First-principles data

With MACE-MPA-0 (machine-learned potential), we obtain for Mn6AgNi [P4/mmm] a formation energy of 0.2 eV/atom.
Calculations on TiTa2Nb2N5 [C2/m] (+2% biaxial strain in the (010) plane) with r²SCAN+SOC yield a calculated band gap of 0.0 eV.
With PBE, we obtain for TiNb [Cmmm, #65] a density of states within about 0.2 eV of the Fermi level of 1.641 states/eV per atom and a mean Fermi velocity of 3.735 10⁵ m/s.
With PBE+U, we obtain for CrAl₅La₃O₁₄ [C2, #5] a formation energy of -3.4 eV/atom.
With HSE06@PBE, we obtain for a sheet of MgCdCl4 an electron affinity of 3.1 eV.
Calculations on MoOS [F4̄3m, #216] with PBE yield a volume of 14 Å³/atom.
With LDA, we obtain for SnReS2Se2 [P2/m] a density of states within about 0.2 eV of the Fermi level of 0.581 states/eV per atom.
With EAM (force field), we obtain for B2 NiAl [Pm-3m] a bulk modulus of 100 GPa. Experiment gives it a bulk modulus of 158 GPa.
Calculations on Mn₂SrAs₂ [P3̄m1, #164] (nonmagnetic calculation) with PBEsol yield a volume of 19 Å³/atom.
With r2SCAN, we obtain for magnesium zirconate [R3c, #161] a calculated band gap of 5.3 eV.
With r2SCAN, we obtain for SnSi2 [I4/mmm] a density of 4.871 g/cm³, a mean distance to the nearest neighbour of 2.605 Å, a lattice constant a of 3.405 Å, a lattice constant c of 10.28 Å and a shortest distance from Sn to another atom of 2.861 Å.
Calculations on Sr2ScNbO6 [P4/mmm] with PBEsol yield a volume of 13 Å³/atom.
With PBE, we obtain for CdPb₂S₂Se [P3m1, #156] a formation energy of -0.5 eV/atom.
With EAM (force field), we obtain for MoW₂Zr [P2/m, #10] a shear modulus (Hill average) of 105.8 GPa, a Young's modulus (Hill average) of 275.3 GPa, a Poisson's ratio (Hill average) of 0.301, a longitudinal speed of sound in a polycrystal of 5.240 km/s, a transverse speed of sound in a polycrystal of 2.795 km/s and an elastic Debye temperature of 361.5 K.
With LDA, we obtain for TiPbSr₂O₆ [I4/m, #87] (remark: doubtful) a hole mass (harmonic mean over directions) of 2.323 m_e.
Calculations on ordered PbZr₀.₅Ti₀.₅O₃ [P4mm, #99] with MACE-MPA-0 (machine-learned potential) yield an energy relative to the P4/mmm structure of -52.63 meV/atom.